| formula | space group | system | theory | volume [Å³/atom] | expt. |
|---|---|---|---|---|---|
| rock-salt SrS | Fm-3m, cubic | - | PET-OMAD-S (machine-learned potential) | 27 | volume = 27.26 Å³/atom (diffraction) |
| Cd<sub>4</sub>Se<sub>3</sub>Te | P3m1, trigonal | - | DFT-PBEsol | 30 | - |
| In<sub>3</sub>NSb<sub>2</sub> | Immm, orthorhombic | at 4.5 GPa | r²SCAN+D4 | 21 | - |
| RhSbO4 | I41md | - | DFT-r2SCAN | 11 | - |
| Cd<sub>2</sub>Zn<sub>2</sub>S<sub>3</sub>Te | P3m1, trigonal | - | PET-OMat-S (machine-learned potential) | 25 | - |
| ZnCr2O4 | I41/amd | +2.25% biaxial strain in the (001) plane | rigid-ion Morse (force field) | 11 | unstrained ZnCr2O4 (Fd-3m): volume = 10.32 Å³/atom (298 K, diffraction) |
| Mo<sub>2</sub>S<sub>2</sub>SeTe | Pm, monoclinic | - | PBE+D3(BJ) | 20 | - |
| MgLa<sub>4</sub>P<sub>4</sub>O | P-43m, cubic | - | DFT (LDA) | 23 | - |
| In | Im-3m, cubic | - | DFT (LDA) | 24 | In (I4/mmm): volume = 26.14 Å³/atom (diffraction) |
| Er<sub>12</sub>Fe<sub>2</sub>In<sub>3</sub> | I4/mmm, tetragonal | - | DFT-PBE | 27 | - |
| HfTaNb<sub>2</sub>N<sub>4</sub> | P3m1, trigonal | P3m1 order with 10% unlike pairs | DFT-PBE | 11 | - |
| Na<sub>3</sub>PS<sub>4</sub> | P-42<sub>1</sub>c, tetragonal | at 3 GPa | DFT (LDA) | 18 | - |